## ε-FeSi-type nickel monosilicide
PBEsol, at 300 K with vibrations results
vibrationally corrected PBEsol equilibrium volume at room temperature: 11.30 Å³/atom
expt.: NiSi (Pnma): volume = 12.09 Å³/atom (diffraction)

## Mg2Pd6B in Fm-3m, no. 225
PBEsol, at 300 K with vibrations results
vibrationally corrected PBEsol equilibrium volume at room temperature: 14.44 Å³/atom